[r2SCAN (on a learned potential's structures, which DFT didn't relax again where its forces were small, with any size correction from that potential's own relaxations)] rubidium calcium trifluoride (RbCaF₃) (space group Pm-3m, No. 221), ion: F, by: vacancy, directions: 1: activation energy for fluorine vacancy hopping = 0.40 eV
[r2SCAN+U] KMn₂O(BO₃) (space group C2, No. 5): max. AM spin splitting = 0.10 eV, mean altermagnetic spin-splitting energy ⟨ΔE⟩ = 0.023 eV, stabilization energy of the best altermagnetic state over the best non-altermagnetic state = 4.4 meV per magnetic atom
[r2SCAN meta-GGA] pentalithium gallate (Li₅GaO₄) (space group Pmmn, No. 59): magnetization M = 0.00 μ_B/atom
[r2SCAN+rVV10] Cs2CaYBr6 (space group P-3m1): density ρ = 4.10 g/cc, signed distance to the hull of all other phases (positive above) = 58 meV per atom, E_coh per atom = 3.79 eV atom⁻¹
[r2SCAN+rVV10] CdTl₂SnPo₄ (space group I-42m, No. 121): density ρ = 8.93 g/cc, signed distance to the hull of all other phases (positive above) = -23 meV per atom, E_coh per atom = 2.66 eV atom⁻¹
[r2SCANh] NaLi₂BeAlS₄ (space group P2₁, No. 4): computed direct gap Eg^dir = 5.25 eV, density ρ = 1.92 g/cc, signed distance to the hull of all other phases (positive above) = 37 meV per atom
[r2SCAN meta-GGA] BaTi₃Pb₅ (space group P6/mmm, No. 191), without spin polarization: ΔEf = -0.25 eV atom⁻¹
[r2SCAN meta-GGA] Rh₂PbP₂ (space group I4/mmm, No. 139): ΔEf = -0.46 eV atom⁻¹
[DFT (PBE)] L10 FePt (space group P4/mmm): ΔEf = -0.23 eV atom⁻¹ [experimental value: formation enthalpy = -45.9 kJ/mol (give or take 0.02)]
[r2SCAN meta-GGA] CsLuO₂ (space group R-3m, No. 166): density ρ = 7.93 g/cc, signed distance to the hull of all other phases (positive above) = -7 meV per atom [experimental value: CsLuO2 (phase not stated): density = 7.8 g/cm³]
[r2SCAN+U] LiCoNbO₄ (space group P4₁22, No. 91): density ρ = 4.75 g/cc, signed distance to the hull of all other phases (positive above) = -3 meV per atom
[r2SCAN meta-GGA] KTiNi₅As₂ (space group P4/mmm, No. 123): volume = 15.8 A^3/atom